S3 Se1 Sn1 Sr3 (R3m) | HSE06 | calculated E_gap: 1.7 eV
Ba11Sb3Te5F21 (P3m1) | HSE06+D3 | calculated E_gap: 0.6 eV
F6 H1 N1 (I-4m2) | HSE06 | calculated E_gap: 5.7 eV
Au1 Cs1 O1 (I4/mmm) | HSE06 | calculated E_gap: 2.5 eV
YBeCCl (Pmmn) | HSE06+D3 | calculated E_gap: 0.4 eV
B4 Li1 Nb1 (Pmmm) | PBE | calculated E_gap: 0.0 eV
Li2 Mg1 Se4 Sn1 (Pmn2_1) | r²SCAN+rVV10 | calculated E_gap: 2.1 eV; vs expt.: band gap 2.62 eV (orthorhombic diamond-like, powder, 300 K, UV-vis-NIR diffuse reflectance)
F4 In2 Mg1 (I4/mmm) | DD-r²SCANH with spin-orbit coupling | calculated E_gap: 4.2 eV